Computed values

As measured, NaMnF3 (Pnma) has a volume of 12.76 Å³/atom (diffraction). At the revPBE level, NaMnF3 (space group Pnma) shows a volume of 13.9 Å³/atom. In experiments on RbTiO(PO4) (Pna21), the volume is 13.91 Å³/atom (293 K, diffraction). According to DFT-PBE, RTP (rubidium titanyl phosphate) has a volume of 14.4 Å³/atom.